PBE predicts that CMoSiW [No. 25] has a mean atomic volume of 13.0 Å^3/atom.
LDA predicts that NV2 [No. 141] (remark: without LO-TO splitting) has an ω_max(Γ) of 710 cm-1.
LDA predicts that GeMg2O6Sn [No. 146] ([1-100], [0001] shear strain component = +4.5%) has a total energy per atom referenced to zero strain of 5.457 meV atom⁻¹ and a shear stress component of 3.692 GPa.
PBE predicts that Ca2MnVO6 [P4/mmm] has a density of states N(E) averaged over approximately EF ± 0.2 eV of 0.212 states/eV per atom and a spin polarization around the Fermi energy of -29.14 %.
PW91 predicts that rutile-type F2V (ε_biax = +1% in the (001) plane) has a largest on-site spin moment of 2.602 μB, a total energy per atom referenced to zero strain of 0.793 meV atom⁻¹ and a ⟨σ∥⟩ (tension positive) of 1.334 GPa.
PBEsol+U gives tetragonal perovskite O3SnTi (remark: doubtful) a CBM effective mass of 1.10 m_0.
PBEsol predicts that Cd3Se4Zn [No. 8] (ε_biax = +1% in the (010) plane) has a mh* (harmonic average over directions) of 0.161 m_0, a total energy per atom referenced to zero strain of 1.142 meV atom⁻¹ and a ⟨σ∥⟩ (tension positive) of 0.804 GPa.
PBEsol predicts that Cl6LiNb [No. 148] has an elastic Debye temperature θD of 223.9 K.
LDA predicts that O2PbSnSr6 [No. 123] has a mean atomic volume of 25.7 Å^3/atom.
GLLB-SC gives Mo4SeTe7 [No. 6] (ε_biax = +1.5% in the (001) plane) a CBM effective mass of 0.85 m_0.
GLLB-SC predicts that Ge2SeTe [No. 26] (under biaxial strain of +2.4% in the (001) plane, other dimensions fixed) has a computed direct band gap of 1.330 eV.
PBE predicts that Ag2CuBi [Pmm2] has a formation energy per atom of 0.13 eV/atom.
PBE+D3(BJ) predicts that Al2SeTe2 [R-3m] has a ρ_calc of 5.233 g/cm^3, a mean nearest-neighbor separation of 2.691 Å, a lattice parameter a of 3.848 Å, a unit-cell parameter c of 28.81 Å and a ⟨d⟩ from the Al site to its 6 NNs of 2.729 Å.
PBE predicts that N7Ti4Zr3 [No. 160] (+1.5% uniaxial strain parallel to [0001]) has a lattice parameter a of 3.106 Å, a unit-cell parameter c of 54.13 Å, a ρ_calc of 6.204 g/cm^3, a mean nearest-neighbor separation of 2.192 Å, a shortest Zr–neighbor distance in the first coordination shell of 2.268 Å and a maximum first-shell bond length around zirconium of 2.274 Å.
PBE predicts that Ba2VRuO6 [P4/mmm] (+1.2% shear strain between [100] and [001]) has a computed energy band gap of 0.00 eV.
PET-MAD-S 1.6 (machine-learned potential) gives AuCuSn2 [No. 44] (ε_biax = +1.5% in the (100) plane) a total energy per atom referenced to zero strain of 3.054 meV atom⁻¹ and a ⟨σ∥⟩ (tension positive) of 1.522 GPa.
MACE-MPA-0 (machine-learned potential) gives Nb5Ge3 [I4/mcm] (-1% biaxial strain in the (001) plane) a mean atomic volume of 16.7 Å^3/atom.
PBE+D3(BJ) gives Mo2Se3Te [No. 156] (ε_biax = -2% in the (0001) plane) a lattice parameter a of 3.264 Å, a unit-cell parameter c of 13.07 Å, a ρ_calc of 7.657 g/cm^3, a mean nearest-neighbor separation of 2.550 Å, a shortest Te–neighbor distance in the first coordination shell of 2.697 Å and a maximum first-shell bond length around tellurium of 2.697 Å.
PBE predicts that a two-dimensional (2D) nanosheet of Cl3Ga4N3 has a mh* (harmonic average over directions) of 2.311 m_0.
PBE+U gives Cu2LaRh2Sm [No. 44] a net magnetic moment μ of 1.02 μ_B/atom.
PBE predicts that Na3SbO3 [I-43m] has a mean atomic volume of 15.9 Å^3/atom.
PBE predicts that RuMoN2 [R-3m] (remark: without LO-TO splitting) has an ω_max(Γ) of 473 cm-1.
HSE06@PBE predicts that ZrSiO4 [I41/amd] (+1% biaxial strain in the (100) plane) has a computed energy band gap of 6.75 eV. In the lab, unstrained ZrSiO4 (I41/amd) shows a band gap of 7.1 eV (estimate from synchrotron-excited luminescence spectra).
r2SCAN+rVV10 gives Ni4GeSi3 [Pm] (remark: doubtful: it includes the strain energy of another functional's geometry) a formation energy per atom of -0.43 eV/atom.
SCAN predicts that MoNa2O6Zr [No. 146] (remark: doubtful) has a CBM effective mass of 0.86 m_0.
PBEsol predicts that CdMg2O6Zn3 [No. 156] (ε_biax = +2.4% in the (11-20) plane) has a lattice parameter a of 3.092 Å, a unit-cell parameter c of 15.39 Å, a ρ_calc of 6.032 g/cm^3, a mean nearest-neighbor separation of 2.146 Å, a shortest Mg–neighbor distance in the first coordination shell of 2.114 Å and a maximum first-shell bond length around magnesium of 2.169 Å.
PBE predicts that a two-dimensional (2D) nanosheet of GeSe has an average two-dimensional elastic modulus E2D of 30.84 N/m.
PET-OMAD-S+D3(BJ) (machine-learned potential) gives SSeZn2 [No. 156] a formation energy per atom of -0.72 eV/atom.
EAM (force field) predicts that Fe4CoPtNi2 [P4/mmm] (remark: doubtful: it relaxed to a cell whose proportions differ from the given one's by over 8%) has a mean atomic volume of 11.5 Å^3/atom.
MACE-MPA-0 (machine-learned potential) predicts that GaAlO3 [R32] has a shear modulus (VRH average) of 116.8 GPa, an E_Hill of 298.4 GPa, a c11 of 410.3 GPa, a c12 of 166.2 GPa, a c13 of 123.2 GPa and a c33 of 372.6 GPa.
optB88-vdW predicts that AgAuSe [Cmcm] (on the lattice of AgAuS) (remark: doubtful: it relaxed to a cell whose proportions differ from the given one's by over 8%) has a lowest zone-center optical phonon frequency (negative if imaginary) of -49.80 cm-1.
PBE predicts that K2CuAs [Cmcm] (-0.75% biaxial strain in the (001) plane) has a mean atomic volume of 28.6 Å^3/atom.